Simulation summary

[HSE06] cubic Laves phase HfV2 (remark: in its own antiferromagnetic order): magnetization M = 0.00 μB per atom
[HSEsol] LaNi12B6 [Cmc21]: magnetization M = 0.02 μB per atom
[HSEsol] antifluorite magnesium germanide [Fm-3m]: elastic modulus C33 = 124 GPa, elastic modulus C44 = 48.2 GPa, elastic modulus C66 = 48.2 GPa; vs experimental value: C44 47 GPa (single crystal, 298 K, adiabatic)
[r²SCAN+D3] L12 Cu3Au [Pm-3m]: speed of sound for longitudinal waves = 4.44 km s⁻¹, transverse elastic wave velocity = 2.13 km s⁻¹, T_Debye = 301 K; vs experimental value: Debye temperature 284 K
[revPBE] NdAlGe [I41md]: mean atomic volume = 22.9 Å3/atom
[AM05] Pd3Pb [Pm-3m]: mean atomic volume = 16.4 Å3/atom; vs experimental value: volume 16.16 Å³/atom (diffraction)
[BLYP] orthorhombic Y-123: E_form = -1.92 eV/atom; vs experimental value: formation enthalpy -2660 kJ/mol (solution calorimetry)
[revPBE+D3] Fe2BP3O12 [P63/m] (remark: D3 may have made this false): calculated smallest valence-to-conduction band separation at the same k-point = 1.43 eV